Ta₂O₃Cl₃ in No. 123 was studied in HSE, where its calculated direct band gap equals 1.85 eV, its ρ equals 3.55 g/cm^3 and its ΔE vs. competing phases equals 4 meV/atom.

Within HSE, CaTa₂O₄ in No. 60 is found to have a calculated direct band gap of 2.55 eV, a calculated Eg (with SOC) of 2.19 eV, a ρ of 8.85 g/cm^3 and a ΔE vs. competing phases of 43 meV/atom.

Mn2PtO6 in P42/mnm was studied in r²SCAN+U, where its calculated direct band gap equals 0.76 eV.

As measured, SiO2 (P42/mnm) has an optical gap of 8.75 eV (single crystal, 290 K, optical absorption threshold). Within HSE, SiO2 in P21 is found to have a calculated direct band gap of 1.65 eV.

In the lab, ZnGeAs2 (chalcopyrite, I-42d) shows a band gap of 1.15 eV (at Γ) and a density of 5.32 g/cm³. Within HSE, ZnGeAs₂ in No. 115 is found to have a calculated direct band gap of 0.19 eV, a ρ of 5.26 g/cm^3 and a ΔE vs. competing phases of 31 meV/atom.

Within PBE0, Sr₂ZrGeO₆ in No. 225 is found to have a calculated direct band gap of 6.74 eV, a calculated Eg (with SOC) of 6.71 eV, a ρ of 5.84 g/cm^3 and a ΔE vs. competing phases of 26 meV/atom.

Within HSE, FeGa₃As₄ in No. 115 is found to have a calculated direct band gap of 1.51 eV.

Within HSE, InGa₂N₃ in No. 36 is found to have a calculated direct band gap of 2.21 eV and a calculated Eg (with SOC) of 2.20 eV.

When WSeS (alloy, P63/mmc) is measured, the optical gap is 1.77 eV (1 layer, micro-photoluminescence peak). WSeS in No. 187 was studied in HSE, where its calculated direct band gap equals 1.18 eV.

LiVS2 in C2/m was studied in HSE, where its calculated direct band gap equals 1.95 eV.

DyBO₃ in No. 167 was studied in HSE (remark: 4f levels left out), where its calculated direct band gap equals 7.09 eV.

Sn3As4 in P-43m was studied in HSE, where its calculated direct band gap equals 1.12 eV, its ρ equals 5.55 g/cm^3 and its ΔE vs. competing phases equals 10 meV/atom.